PBEsol gives L12 Pt<sub>3</sub>Ag a density of states within about 0.2 eV of the Fermi level of 0.873 states/eV per atom.

PBEsol gives ordered Hf<sub>0.25</sub>Zr<sub>0.75</sub>O<sub>2</sub> (Pmm2, orthorhombic) a theoretical smallest direct gap of 4.226 eV.

revPBE predicts that face-centered cubic palladium (3 GPa) has a density of states within about 0.2 eV of the Fermi level of 2.151 states/eV per atom and a mean Fermi velocity of 2.918 10⁵ m/s.

PET-OMat-S (machine-learned potential) predicts that ZnHfF<sub>6</sub> (Fm-3m, cubic) ((110)-plane biaxial strain: -3.6%) has an energy relative to the unstrained cell of 18.19 meV/atom and a mean in-plane stress, positive in tension of -5.140 GPa.

In the lab, KTcO4 (I41/a) at ambient pressure shows a volume of 16.99 Å³/atom (diffraction). MACE-MPA-0 (machine-learned potential) predicts that scheelite-type potassium pertechnetate (12 GPa) has a volume of 14 Å³/atom.

PBE gives ordered Ge<sub>0.625</sub>Si<sub>0.375</sub> (P3m1, trigonal) (2 GPa) (remark: without LO-TO splitting) a highest zone-center phonon frequency of 471 cm-1.

SevenNet-l3i5+D3(BJ) (machine-learned potential) gives ordered Sc<sub>0.8</sub>Al<sub>0.2</sub>N (I4/mmm, tetragonal) a shear modulus (Hill average) of 149.1 GPa, a Young's modulus (Hill average) of 364.7 GPa, an elastic constant C11 of 421.2 GPa, an elastic constant C12 of 118.5 GPa, an elastic constant C13 of 121.1 GPa and an elastic constant C33 of 413.9 GPa.

PBE gives DyMn3Rh3As4 (Amm2) a volume of 16 Å³/atom.

r²SCAN predicts that Lu<sub>3</sub>NbO<sub>7</sub> (Cmmm, orthorhombic) has a density of 8.501 g/cm³, a mean distance to the nearest neighbour of 2.073 Å, a lattice constant a of 7.274 Å, a lattice constant b of 10.40 Å, a lattice constant c of 3.768 Å and a mean distance from the Lu site to its first shell of neighbours of 2.331 Å.

LDA predicts that Ag<sub>2</sub>In<sub>2</sub>SSe<sub>3</sub> (C2, monoclinic) (-0.75% axial strain in the [100] direction) has a longest distance from S to its first shell of neighbours of 2.480 Å and a mean transverse strain of 0.297 %.

LDA gives MgZnGe2O6 (R3) a mean electron effective mass of 0.28 m_e.

PBEsol predicts that Co (Fm-3m) has an energy relative to the hcp structure of 23.25 meV/atom.

LDA gives MgBe<sub>2</sub>P<sub>2</sub> (P-3m1, trigonal) (-2.4% axial strain in the [11-20] direction) a lowest optical phonon at the zone centre (negative if imaginary) of 162.2 cm⁻¹, a mean electronic relative permittivity of 9.721 and a long-wavelength refractive index (mean over directions) of 3.118.

r²SCAN predicts that BiO<sub>2</sub> (bismuth dioxide) (P4<sub>2</sub>/mnm, tetragonal) (uniaxially strained by +3.6% along [001], zero transverse strain) has a mean distance to the nearest neighbour of 2.242 Å, a shortest distance from Bi to its first shell of neighbours of 2.242 Å and a longest distance from Bi to its first shell of neighbours of 2.290 Å.

LDA predicts that Si<sub>2</sub>GeO<sub>6</sub> (C222, orthorhombic) (20 GPa) has a hole mass (harmonic mean over directions) of 1.433 m_e.

LDA predicts that Au<sub>2</sub>Cu<sub>2</sub>InAl (P-6m2, hexagonal) (remark: doubtful: it includes the strain energy of another functional's geometry) has a formation energy of -0.1 eV/atom.

GFN1-xTB (tight binding) predicts that In4SbP3 (P-43m) (+2.4% biaxial strain in the (001) plane) (remark: without LO-TO splitting) has a highest zone-center phonon frequency of 316 cm-1.

PBEsol gives RhNi (R-3m) a volume of 12 Å³/atom.

PBE gives Ca<sub>2</sub>TiSnO<sub>6</sub> (Pmm2, orthorhombic) a formation energy of -2.6 eV/atom.

WC gives TiGeO<sub>4</sub> (F-43m, cubic) (3 GPa) a volume of 22 Å³/atom.

Measurements on Sr2NBr (R-3m) find a volume of 24.37 Å³/atom (diffraction). PBE+D4 predicts that Sr2NBr (R-3m) has a volume of 24 Å³/atom.

r²SCAN gives RuCo<sub>2</sub>PtAl<sub>4</sub> (Cmmm, orthorhombic) a density of states within about 0.2 eV of the Fermi level of 0.340 states/eV per atom.

PBE+D3(BJ) predicts that ordered W<sub>0.5</sub>Mo<sub>0.5</sub>S<sub>2</sub> (Pm, monoclinic) has a static dielectric constant of 12.

PBE predicts that In<sub>4</sub>Al<sub>3</sub>P<sub>3</sub>As<sub>4</sub> (R3m, rhombohedral) ((0001)-plane biaxial strain: +0.5%) has a theoretical smallest direct gap of 0.248 eV.